Calculated properties

SevenNet-0 (machine-learned potential) predicts that Al2PAs (R3m) has a G_H of 35.40 GPa, a Hill-averaged Young's modulus of 92.35 GPa, an elastic constant C11 of 131.9 GPa, an elastic constant C12 of 55.96 GPa, an elastic constant C13 of 49.12 GPa and an elastic constant C33 of 136.2 GPa.
r²SCAN gives CuPt-ordered In2PAs (-1% uniaxial deformation along [0001]) a lowest ω_opt(Γ) (< 0 if imaginary) of 48.40 cm^-1.
Measurements on unstrained InP (F-43m) find a volume of 25.27 Å³/atom (diffraction). Vashishta (force field) gives wurtzite InP (P63mc) (-2% biaxial strain in the (11-20) plane) a volume per atom of 25.3 Å³ per atom.
PBE+D3(BJ) predicts that AlBN2 (P-3m1, trigonal) (at 4.5 GPa) has a hole effective mass m_h* harmonically averaged over directions of 2.304 mₑ.
GGA-PBEsol predicts that cubic Ba2BiTaO6 (Fm-3m, cubic) has a lattice constant a of 8.570 Å, a calculated density of 8.025 g/cm^3, a mean nearest-neighbour (NN) spacing of 2.224 Å, a distance from oxygen to the closest atom in its first coordination shell of 1.981 Å and a d_max from O to its first coordination shell of 1.981 Å.
LDA (VWN) predicts that ScGaAlN3 (Imm2) has a calculated energy gap of 1.53 eV.
MACE-MPA-0 (machine-learned potential) gives La2Au4AgAl (R-3m, rhombohedral) a formation enthalpy of -0.64 eV per atom.
GW (G0W0@PBE) gives SnGeS2 (R3m, rhombohedral) (remark: doubtful) a calculated energy gap of 0.39 eV.
GGA-PBE gives Sr2VSi3 (Fddd, orthorhombic) a lattice constant a of 8.536 Å, a b-axis lattice constant of 14.79 Å and a cell parameter along the c axis of 18.69 Å.
MACE-MPA-0 (machine-learned potential) predicts that epsilon-In2S3 (under biaxial strain of +1.6% in the (0001) plane) has a lowest ω_opt(Γ) (< 0 if imaginary) of 57.82 cm^-1.
LAK predicts that a sheet of WMo2S4TeSe (-3% biaxial strain in its plane) (remark: doubtful) has an EA of 3.43 eV.
GGA-PBE predicts that SnGeSi4N8 (Pm) (-3% biaxial strain in the (001) plane, other dimensions held) has a mean nearest-neighbour (NN) spacing of 1.749 Å, a distance from germanium to the closest atom in its first coordination shell of 1.819 Å and a d_max from Ge to its first coordination shell of 1.842 Å.